Computed values

At the sX-LDA level, ZrSn₂S₅Se (P3m1) ((0001) plane strained biaxially by -0.8%) shows a computed direct band gap of 1.574 eV, an E(ε) − E(0) of 1.628 meV per atom and a mean in-plane stress (negative in compression) of -1.362 GPa. At the r2SCAN0 level, WZ AlAs shows a computed direct band gap of 3.500 eV. In experiments on AlAs (zinc blende, F-43m), the smallest direct gap is 2.9 eV (photoresponse of surface barrier contact). According to HSE06, the lithium beryllium phosphide LiBeP (R3̄m) has a computed direct band gap of 2.955 eV. At the PBEsol level, the potassium gold bromide KAuBr₂ (P6₃/mmc) shows a computed direct band gap of 3.172 eV. According to RS-DDH, CsS (P-6m2) has a computed direct band gap of 4.111 eV. According to PBE0, the sodium silver chloride Na₂AgCl₃ (Immm) ((001) plane strained biaxially by +2%) has a computed direct band gap of 5.159 eV, an E(ε) − E(0) of 2.613 meV per atom and a mean in-plane stress (negative in compression) of 0.924 GPa. At the HSE06 level, KNaPH (P3m1) shows a computed direct band gap of 2.173 eV and a directionally averaged hole effective mass (harmonic mean) of 0.976 m₀. At the HISS+SOC level, In4GaAsSb4 (Imm2) shows a computed direct band gap of 0.177 eV. At the TPSSh level, ScAgTe2 (P3m1) shows a computed direct band gap of 1.633 eV. At the r2SCAN+rVV10 level, Ga₄Te₂SeS (R3m) shows a computed direct band gap of 0.936 eV. At the rSCAN level, the tin zinc sulfide SnZnS₂ (P3m1) shows a computed direct band gap of 1.472 eV. According to GW (G₀W₀@r2SCAN), the barium copper hafnium sulfide BaCu₂HfS₄ (I222) (ε_[100] = -1.2%, uniaxial) has a computed direct band gap of 2.535 eV. According to HSE06, CdZn₃S₃Se (R3m) has a computed direct band gap of 2.344 eV. According to r2SCAN+rVV10, Ga2Al2BN5 (R3m) has a computed direct band gap of 3.211 eV. According to DD-r2SCANH, the indium aluminum nitride InAlN₂ (Pmn2₁) (+1.6% strain along the [010] axis, no transverse cell relaxation) has a computed direct band gap of 2.397 eV. In the lab, Al0.5In0.5N (alloy, wurtzite, P63mc) shows an optical gap of 2.56 eV (film, sputtered on sapphire, degenerate n-type 10^20-10^21 cm-3, Burstein-Moss shifted). At the HISS+SOC level, the lanthanum copper indium oxide LaCu₂InO₄ (P3̄m1) ((0001) plane strained biaxially by -1.5%) shows a computed direct band gap of 3.481 eV, an E(ε) − E(0) of 4.194 meV per atom and a mean in-plane stress (negative in compression) of -2.864 GPa. According to LDA, the cesium lead bromide CsPbBr₃ (I4/mcm) has a computed direct band gap of 1.723 eV. At the MGGAC level, the gallium aluminum arsenide Ga₂AlAs₃ (Pmm2) shows a computed direct band gap of 2.213 eV. According to HSE06, cubic AlN (F4̄3m) (+4.5% strain along the [001] axis, no transverse cell relaxation) has a computed direct band gap of 5.075 eV. When AlN (F-43m) is measured, the smallest direct gap is 5.93 eV (film, spectroscopic ellipsometry). According to TPSSh, C₂BiO₃ (C2/m) ((100) plane strained biaxially by -1.6%) has a computed direct band gap of 3.439 eV. At the HSE06 level, Cs₆Au₂IBr₃ (C2) shows a computed direct band gap of 3.888 eV. At the DSH level, the lithium cadmium thorium telluride Li₂CdThTe₄ (P2/m) shows a computed direct band gap of 1.586 eV. According to ωB97X, SnGeSi6 (Pmm2) (at 3 GPa) has a computed direct band gap of 5.183 eV. According to r2SCAN, the bismuth rhodium bromide BiRhBr₆ (C2) has a computed direct band gap of 1.584 eV.